Simulation summary

EuTlSSe [R3m] by MACE-MPA-0 (machine-learned potential) => bulk modulus 30 GPa
WC [Fm-3m] by PBE => bulk modulus 371 GPa; vs measured: WC (hexagonal, P-6m2): bulk modulus = 439 GPa
La2TiVO6 [Fm-3m] by PET-OMat-S (machine-learned potential) => bulk modulus 177 GPa
rocksalt zinc oxide by PBE+D3(BJ) => bulk modulus 178 GPa; vs measured: bulk modulus = 194 GPa (powder, 300 K, high-pressure X-ray diffraction)
Co3IrSi4 [R3] by GFN1-xTB (tight binding) => bulk modulus 171 GPa
Hf5NbC6 [C2/m] by MACE-MPA-0 (machine-learned potential) => bulk modulus 293 GPa
CuPt-ordered InGaSb2 [R3m] by MACE-MPA-0 (machine-learned potential) => bulk modulus 45 GPa
In3PAs2 [Imm2] by GFN1-xTB (tight binding) => bulk modulus 58 GPa
AlCu [P4/mmm] by PBE => bulk modulus 111 GPa
Ca2Cd3Si [R-3m] by PET-OMAD-S (machine-learned potential) => bulk modulus 51 GPa
rutile tungsten dioxide by r2SCAN => bulk modulus 317 GPa
copper (Cu) by PBEsol (remark: doubtful) => bulk modulus 175 GPa; vs measured: bulk modulus = 140 GPa (fcc)
Ti4AlGeC2 [P-6m2] by PET-OMat-S (machine-learned potential) => bulk modulus 143 GPa
Hf5Si4N [R-3m] by MACE-MPA-0 (machine-learned potential) => bulk modulus 142 GPa
MoSeTe [P63mc] by LDA => bulk modulus 50 GPa
α-tantalum by PBE => bulk modulus 196 GPa; vs measured: bulk modulus = 200 GPa (bcc)
RbSr2AsBr2 [P-6m2] by PBEsol => bulk modulus 25 GPa
Cd2Mg2S3Te [P3m1] by PET-OMat-S (machine-learned potential) => bulk modulus 46 GPa
RuCo2NiSi8 [Pmmm] by PET-OMat-S (machine-learned potential) => bulk modulus 155 GPa
ScCr2 [P63/mmc] by PET-OMat-S (machine-learned potential) => bulk modulus 130 GPa
GaAl2P2Sb [Imm2] by PBEsol => bulk modulus 73 GPa
Tl2InI3 [Cmmm] by PET-MAD-S 1.6 (machine-learned potential) => bulk modulus 18 GPa
In2AlAs3 [P3m1] by PBEsol => bulk modulus 60 GPa
Cd2Hg2SeTe3 [Pm] by Stillinger-Weber (force field) => bulk modulus 45 GPa
CuInSn [Cm] by SevenNet-l3i5 (machine-learned potential) (remark: doubtful) => bulk modulus 54 GPa
palladium (Pd) by optB88-vdW => bulk modulus 170 GPa; vs measured: bulk modulus = 189 GPa (isothermal)
kyanite (Al2SiO5) by rigid-ion Morse (force field) => bulk modulus 206 GPa; vs measured: bulk modulus = 193 GPa (kyanite, K' = 4)
SiGe [P-3m1] by PBEsol => bulk modulus 82 GPa
CoPdGe [P-62m] by SevenNet-l3i5 (machine-learned potential) => bulk modulus 165 GPa
tantalum arsenide (TaAs) [I41md] by PET-OMat-S (machine-learned potential) => bulk modulus 175 GPa
silver (Ag) by PBE+rVV10L => bulk modulus 101 GPa; vs measured: bulk modulus = 101 GPa
HfZrNbN3 [Imm2] by PET-MAD-S 1.6 (machine-learned potential) => bulk modulus 231 GPa